When LiBaTaSe₄ (I222) is calculated with r2SCANh, the theoretical min. direct gap is 2.59 eV and the volumetric mass density is 5.00 g/cm3.
We ran r2SCAN on FeNi₃C (Pm3̄m) and found that its total magnetic moment per atom is 0.91 Bohr magnetons per atom.
When CrS (C2/c) is calculated with r2SCAN, the transport spin polarization for the optimal current direction is 0.0 %, the maximum altermagnetic spin splitting is 0.00 eV, the average altermagnetic (AM) splitting of opposite-spin bands is 0.000 eV and the stabilization energy of the best altermagnetic state over the best non-altermagnetic state is -114.5 meV per magnetic atom.
We ran PBE on Na₃BiO₃ (P1̄) and found that its average volume per atom is 17.7 A^3/atom.
When WSb2O6 (Fmm2) is calculated with r2SCAN+D4, the total magnetic moment per atom is 0.00 Bohr magnetons per atom.
When CoGe (Pnma) is calculated with r2SCAN, the K0 is 149 GPa.
When LiYZrO₄ (Pbcm) is calculated with HSE06, the theoretical energy band gap is 5.12 eV.
We ran PBE on GaTeCl (Pnnm) and found that its average volume per atom is 33.1 A^3/atom. When GaTeCl (Pnnm) is measured, the volume is 28.80 Å³/atom (diffraction).